formula & space group & system & functional & calculated bandgap energy [eV] & measured \\
\hline
α-Sn & Fd-3m & at 0.5 GPa & r2SCAN & 0.0 & Sn (α (gray tin), Fd-3m) at ambient pressure: band gap 0.0 eV (zero-gap) \\
tetragonal Hg$_{2}$MgTe$_{3}$ & I-4m2, #119 & - & HSE06@PBE & 0.9 & - \\
rock-salt sodium bromide & - & under an applied pressure of 4 GPa & PBE & 4.7 & NaBr (NaCl structure, Fm-3m) at ambient pressure: band gap 7.5 eV \\
tetragonal Al$_{2}$GaN$_{3}$ & I4/mmm, #139 & -1.5% isotropic strain within the (100) plane & PBE0@PBE & 4.9 & Al2GaN3 (alloy, P63mc): band gap 4.87 eV (film, optical transmittance and reflectance) \\
trigonal zinc silicon nitride & P3m1, #156 & - & GW (G0W0@PBE) & 2.0 & - \\
sodium chloride & - & under an applied pressure of 6 GPa & PBEsol & 5.7 & NaCl (Fm-3m) at ambient pressure: band gap 8.81 eV \\
trigonal AlInScN$_{3}$ & P3m1, #156 & +1% strain applied along the [0001] axis & r2SCAN & 2.1 & - \\
wurtzite zinc sulfide & P6$_{3}$mc, #186 & +0.8% isotropic strain within the (0001) plane & HSE03 & 3.3 & unstrained ZnS (2H, P63mc): band gap 3.91 eV (2 K, gap at Gamma) \\
antifluorite lithium selenide & - & - & GW (G0W0@PBEsol) & 4.3 & - \\
cubic potassium bromide & Fm-3m, #225 & with the lattice vectors of KI & PBEsol & 3.9 & unstrained KBr (Fm-3m): band gap 7.4 eV \\
orthorhombic cadmium selenide & Cmc2$_{1}$, #36 & - & PBE & 0.5 & CdSe (hexagonal, P63mc): band gap 1.7 eV \\
zinc-blende cadmium sulfide & - & +2% isotropic strain within the (111) plane & GW (G0W0@PBE) & 1.8 & unstrained CdS (sphalerite, F-43m): band gap 2.42 eV (298 K) \\
trigonal ZrSiC$_{2}$ & P3m1, #156 & -3% isotropic strain within the (0001) plane & PBE0 & 1.5 & - \\
NaNO2 & Imm2 & -1% biaxial strain in the (010) plane & HSE06@PBE & 4.3 & unstrained NaNO2 (Imm2): optical gap 3.14 eV (293.15 K, optical absorption edge) \\
HfNi2 & Fd-3m & on the lattice of YNi2 & PBEsol & 0.0 & - \\
tetragonal ordered In$_{0.5}$Ga$_{0.5}$N & P-4m2, #115 & -1.2% strain applied along the [001] axis & HSE06@PBE & 1.4 & In0.5Ga0.5N (alloy, wurtzite, P63mc): band gap 1.75 eV (film, 295 K, optical absorption) \\
alpha-sodium azide & - & - & HSEsol & 5.3 & - \\
α-CsCl & Pm-3m & - & PBEsol & 5.2 & band gap 8.3 eV \\
tetragonal GaYN$_{2}$ & P-4m2, #115 & with the lattice vectors of InGaN$_{2}$ & HSE06 & 1.8 & - \\
monoclinic Cu$_{3}$In$_{2}$YO$_{6}$ & C2/m, #12 & - & HSE06 & 2.4 & - \\
B3 zinc oxide & - & -2% isotropic strain within the (111) plane & LDA & 0.6 & unstrained ZnO (zinc blende, F-43m): band gap 3.27 eV \\
AlB2-type niobium diboride & P6/mmm, #191 & +2% isotropic strain within the (11-20) plane & PBEsol & 0.0 & unstrained NbB2 (AlB2 type, P6/mmm): band gap 0 eV (a metal, no gap) \\
half-Heusler PdScSb & - & under an applied pressure of 3 GPa & GW (G0W0@PBE) & 0.5 & PdScSb (F-43m) at ambient pressure: band gap 0.23 eV \\
TiAgGa2 & P3m1 & - & r2SCAN & 0.0 & - \\